Calculated properties

Q: What does PET-MAD-S 1.6+D3(BJ) (machine-learned potential) give for HfRuI2Br4 (C2/m)?
A: The incompressibility is 15 GPa.

Q: What does PBEsol give for tetragonal SrHg₂Si₂ (I4/mmm, no. 139)?
A: The calculated band gap is 0.00 eV.

Q: What does PET-OMAD-S (machine-learned potential) give for rhombohedral MgCd₃Te₃Se (R3m, no. 160) (remark: without LO-TO splitting)?
A: The maximum zone-center phonon frequency (no LO-TO splitting) is 264 cm-1.

Q: What does OFR2 give for cubic CaAlNi₄ (F4̄3m, no. 216)?
A: The E_form is -0.22 eV per atom.

Task: estimate the r²SCAN result for trigonal SrGe₂Se₃ (P3̄m1, no. 164).
Answer: E_form -0.80 eV per atom

Task: estimate the rigid-ion Morse (force field) result for orthorhombic BaZnO₂ (Cmcm, no. 63) (+2% isotropic strain within the (010) plane).
Answer: strain-induced change in total energy 4.571 meV per atom and mean in-plane stress (negative in compression) 2.317 GPa

Q: What does evGW0@r²SCAN give for trigonal Al₂BP₃ (P3m1, no. 156) (+3% [0001] uniaxial strain, lateral dimensions fixed)?
A: The calculated band gap is 1.87 eV.

Q: What does WC give for Hf3Si2 (P4/mbm) (-0.5% biaxial strain in the (001) plane)?
A: The density of states N(E) averaged over approximately EF ± 0.2 eV is 0.708 states/eV per atom.

Q: What does WC give for NaBaLaI6 (P3)?
A: The volume is 36.9 Å³/atom.

Task: estimate the MACE-MPA-0 (machine-learned potential) result for Sr2Cu2Al (Immm).
Answer: incompressibility 31 GPa

Q: What does HSE06 give for beta-HfMo2O8 (C2/c) (-1% biaxial strain in the (001) plane) (remark: doubtful: the cell may not be fully relaxed; without LO-TO splitting)?
A: The maximum zone-center phonon frequency (no LO-TO splitting) is 1074 cm-1.

When AlAs (F-43m) is measured, the volume is 22.67 Å³/atom (diffraction).
Q: What does PBEsol give for cubic AlAs?
A: The volume is 22.9 Å³/atom.

Q: What does r²SCAN give for rhombohedral Cs₂SeN₂ (R3̄m, no. 166)?
A: The E_form is -0.79 eV per atom.

In experiments on unstrained Al5C3N (alloy, P63/mmc), the band gap is 2.2 eV.
Task: estimate the HSE06 result for hexagonal Al₅C₃N (P6₃mc, no. 186) (+1% uniaxial deformation along [112̄0]).
Answer: calculated band gap 1.62 eV

Task: estimate the PBEsol result for hexagonal RbCdSb (P6₃/mmc, no. 194).
Answer: minimum optical phonon frequency ω_min at the Γ point (imaginary modes negative) 32.84 cm-1

Task: estimate the PBEsol result for ScAuO2 (R-3m).
Answer: calculated band gap 1.82 eV